Calculated properties

AM05+U predicts that orthorhombic manganese telluride (Cmc21) (+2.4% biaxial strain in (100), no Poisson relaxation) has a max. atomic spin moment ms of 4.487 Bohr magnetons. When unstrained MnTe (hexagonal NiAs type, P63/mmc) is measured, the ordered moment is 4.8 μB (for Mn, neutron diffraction).

r²SCAN predicts that keutschite (AgCu2AsS4) (remark: doubtful) has a lattice thermal conductivity κL along c at 300 K of 1.187 W/m-K.

LDA gives tetragonal CuH2N (P-421m) (remark: doubtful: it relaxed to a cell whose proportions differ from the given one's by over 8%) a calculated band gap Eg of 0.16 eV.

PBEsol predicts that chalcopyrite CdSiSb2 has a lowest Γ-point phonon frequency excluding acoustic modes (imaginary reported as negative) of 34.27 cm-1, an average κL at 300 K of 5.456 W/m-K, a lattice thermal conductivity κ⊥ (normal to c) at 300 K of 5.699 W/m-K, a lattice thermal conductivity κL along c at 300 K of 4.970 W/m-K and a lattice thermal conductivity (κxx + κyy + κzz)/3 at 300 K with one isotope per element of 5.537 W/m-K.

SevenNet-0 (machine-learned potential) gives monoclinic Ba2LaTaO6 (C2/m) a heat of formation of -3.14 eV/atom.

PBEsol predicts that trigonal SrMg2As2 (P-3m1) has a cell volume per atom of 24.6 A^3/atom.

BEEF-vdW predicts that BaHfV2O8 (P-3m1) (remark: without LO-TO splitting) has a highest optical phonon frequency at Γ of 945 cm-1.

PBEsol gives Na2BaSrP2 (P-4m2) a direction-averaged hole mass mh (harmonic mean) of 1.106 m₀, a Hill-averaged shear modulus GH of 14.90 GPa, a modulus of elasticity (Hill average) of 38.81 GPa, a C11 of 52.87 GPa and a C12 of 27.98 GPa.

LDA predicts that trigonal SnGeSi4 (P3m1) has a heat of formation of 0.10 eV/atom.

SevenNet-0 (machine-learned potential) predicts that RbHgAlF6 (P312) has a cell volume per atom of 18.4 A^3/atom.

r²SCAN predicts that tetragonal Ta2CrMn (P4/mmm) has a lowest Γ-point phonon frequency excluding acoustic modes (imaginary reported as negative) of 97.63 cm-1.

PET-MAD-S 1.6 (machine-learned potential) gives Rh4PtAl5 (P4/mmm) a cell volume per atom of 13.5 A^3/atom.

r²SCAN gives tetragonal Na2TlTaSe4 (I-42m) a heat of formation of -1.01 eV/atom.

MS0 gives monoclinic Cs2ThCl4IBr (Cm) a cell volume per atom of 38.9 A^3/atom.

r²SCAN predicts that tetragonal Hf3CuZn2 (P4/mmm) has a calculated density of 11.65 g/cm^3, an average nearest-neighbor distance of 2.817 Å, a lattice parameter a of 3.249 Å, a lattice parameter c of 9.850 Å and a mean distance between the hafnium site and the 12 closest atoms of 2.962 Å.

PET-OMAD-S (machine-learned potential) gives orthorhombic YIrZn (Cmcm) a heat of formation of -0.65 eV/atom.